Experiment gives NpP (NaCl type, Fm-3m) an ordered moment of 1.8 μB (for Np, smaller of two moments in 3+3- structure). At the mBEEF level, NpP [Pm-3m] shows a density of states within about 0.2 eV of the Fermi energy of 1.988 states/eV per atom, an average band velocity magnitude at E<sub>F</sub> of 1.313 10⁵ m/s, a degree of spin polarisation around E<sub>F</sub> of 97.43 % and a maximum local spin moment of 3.953 μ_B.
At the PBEsol level, Sc<sub>6</sub>Se<sub>5</sub> [C2/m] shows a volume per atom of 20.6 Å^3/atom.
At the N12-SX level, Ca<sub>2</sub>ZnNSb [P2<sub>1</sub>/m] (with the lattice vectors of Sr<sub>2</sub>ZnNSb) shows a theoretical minimum direct band gap of 1.142 eV.
According to PBEsol, Y<sub>6</sub>IrTeSe [P-62c] has a ΔE<sub>f</sub> of -0.92 eV/atom.
According to AM05, ScNbCoSi<sub>2</sub> [C2/m] has a density of states within about 0.2 eV of the Fermi energy of 0.703 states/eV per atom.
Experiment gives unstrained ZrPtGe (Pnma) a volume of 16.91 Å³/atom (295 K, diffraction). At the PBEsol level, ZrPtGe [Pnma] (+0.5% (001) biaxial strain) shows a volume per atom of 16.9 Å^3/atom.
According to r2SCAN, CrRePt<sub>6</sub> [P4/mmm] has a net magnetic moment μ of 0.69 Bohr magnetons per atom.
At the HSE06+D3 level, C<sub>7</sub>H<sub>8</sub>N<sub>4</sub>Te [P2<sub>1</sub>] (-3% (010) biaxial strain) shows a theoretical VBM–CBM gap of 2.37 eV.
According to BEEF-vdW, triclinic AlGa3TeSeS2 [#1] (P1 site ordering, fraction of unlike pairs = 50%) (remark: doubtful) has a directional harmonic mean hole mass ⟨1/m<sub>h</sub>*⟩⁻¹ of 0.301 m0.
At the SOGGA level, VAu3 [Pm-3m] shows a volume per atom of 16.4 Å^3/atom.
According to r2SCAN, HfNb<sub>5</sub>MoN<sub>7</sub> [I4mm] has a ρ of 9.180 g/cm3, a mean distance to the closest neighbouring atom of 2.186 Å, an a-axis length of 3.090 Å, a unit cell dimension c of 31.71 Å and an average nearest-neighbor distance at the 6-coordinate Mo site of 2.215 Å.
At the r²SCAN+rVV10 level, Ti<sub>3</sub>SnS<sub>5</sub>Se<sub>3</sub> [P3m1] (with the lattice vectors of Hf<sub>3</sub>SnS<sub>5</sub>Se<sub>3</sub>) shows a mean distance to the closest neighbouring atom of 2.545 Å and an average nearest-neighbor distance at the 6-coordinate Ti site of 2.509 Å.
According to MEAM (force field), PtCu<sub>3</sub> [Pmm2] (under uniaxial strain of -1% in the [010] direction) (remark: doubtful: it relaxed to a cell whose proportions differ from the given one's by over 8%) has a strain energy per atom of 0.685 meV atom⁻¹ and a uniaxial stress (tension positive) of -1.705 GPa.
According to rev-vdW-DF2, PdGeS4 [P2/m] has a volume per atom of 19.6 Å^3/atom.
According to HSE06, Cd3Be2Se5 [Imm2] has a volume per atom of 23.5 Å^3/atom.
According to PBEsol, Cu<sub>2</sub>AuIn [P4/mmm] has a volume per atom of 15.2 Å^3/atom.
At the PET-OMat-S (machine-learned potential) level, Fe<sub>3</sub>Cu<sub>4</sub> [R3] (+4.5% (10-10) biaxial strain) shows a strain energy per atom of 31.61 meV atom⁻¹ and an average in-plane stress (tensile positive) of 9.054 GPa.
At the PET-OMat-S (machine-learned potential) level, AlB3N4 [R3m] shows a volume per atom of 7.1 Å^3/atom.
According to PET-OMAD-S (machine-learned potential), Nb<sub>11</sub>Ru [Immm] has a volume per atom of 17.1 Å^3/atom.
At the HISS level, Hf<sub>9</sub>Pd<sub>11</sub> [I4/m] (with the lattice vectors of Hf<sub>9</sub>Ni<sub>11</sub>) shows a theoretical VBM–CBM gap of 0.00 eV.
According to PBEsol, Rb<sub>2</sub>ReCl<sub>6</sub> [Fm-3m] (with the lattice vectors of K<sub>2</sub>ReCl<sub>6</sub>) has a lowest photon energy hν with α ≥ 10 μm⁻¹ of 2.790 eV, a R(589 nm) of 14.66 %, a n at 589 nm of 2.241, a k at 589 nm of 0.000, a n at 193 nm of 2.079 and a k at 193 nm of 0.553.
At the MS2 level, gray Se (under uniaxial strain of +4.5% in the [11-20] direction) shows an electron band mass of 0.26 m0.
According to PET-OMAD-S (machine-learned potential), Bi<sub>3</sub>Sb<sub>2</sub>S<sub>2</sub> [C2/m] has a min. optical phonon freq. at Γ (imag. as negative) of 10.78 cm-1.
Measurements on P (Cmce) find a volume of 19.03 Å³/atom (293 K, diffraction). According to r²SCAN+D3(BJ), P [R-3m] has a volume per atom of 25.6 Å^3/atom.